DFT results

At the r²SCAN+rVV10 level, Sr3Al2O6 in I4/mmm shows an average volume per atom of 12.8 Å^3/atom.

At the r²SCAN level, Ti$_{5}$Sn$_{4}$ (10-11) in P6$_{3}$/mcm shows a surface formation energy of 1.27 J/m^2.

At the PBE0 level, Ba$_{8}$Sr$_{23}$ZrO$_{32}$ in P4/mmm shows an E$_{form}$ of -2.67 eV per atom.

According to r²SCAN, Ho$_{3}$GaO$_{6}$ in Cmc2$_{1}$ has a rigidity modulus of 72 GPa and a Young's modulus of 188 GPa.

At the r²SCAN level, Cu$_{2}$GaAlO$_{4}$ (10-10) in P-3m1 shows a surface formation energy of 0.97 J/m^2.

According to a learned potential, harmonic, on a structure that the potential relaxed and DFT didn't, Zn$_{8}$Ti$_{7}$SiN$_{16}$ in P1 has a lowest Γ-point optical phonon frequency from a machine-learned potential (negative if imaginary) of 123 cm^-1, a highest Γ-point phonon frequency without LO-TO splitting (machine-learning potential) of 832 cm^-1, a minimum phonon frequency over cell-doubling q-points with a machine-learned interatomic potential (negative values denote imaginary frequencies) of 82 cm^-1, a largest imaginary phonon frequency from a machine-learning potential (given as negative, 0 if none) of 0 cm^-1, a highest phonon frequency from a machine-learned interatomic potential of 920 cm^-1 and a ⟨ω$_{ph}$⟩ (ML potential) of 405 cm^-1.

At the r²SCAN level, Ta$_{2}$Cu in I4/mcm shows a rigidity modulus of 100 GPa and a Young's modulus of 258 GPa.

At the the study of a defect in DD-RSH-CAM (with r²SCAN+rVV10's lattice and size correction) level, Al incorporated on the S sublattice (AlS) in KSO$_{2}$Br in Pmmn shows a DD-RSH-CAM donor transition level below the conduction band minimum of 2.39 eV, an acceptor charge transition level (CTL) of the defect above E$_{V}$ in DD-RSH-CAM of 2.02 eV and a deepest defect level from the nearest band edge (DD-RSH-CAM) of 2.02 eV.

According to r²SCAN+rVV10, Hf$_{3}$Te$_{2}$ in I4/mmm has a net magnetization of 0.00 μB per atom.

According to r²SCAN, tausonite (SrTiO$_{3}$) has an E$_{form}$ of -3.47 eV per atom. Measurements on SrTiO3 (Pm-3m) find a formation enthalpy of -1653 kJ/mol (perovskite, galvanic cell measurements).

According to r²SCAN, the (010) surface of Sr2AuN in Cmcm has a surface formation energy of 0.53 J/m^2.

According to a hydrogen-like model (on r²SCAN's band mass), In on Cd's site in Cd3BeO4 in Pmn21 (remark: a hydrogen-like estimate) has a depth of the donor charge transition level from the CBM of 0.03 eV and a depth of the defect's deepest level from the nearer band edge of 0.03 eV.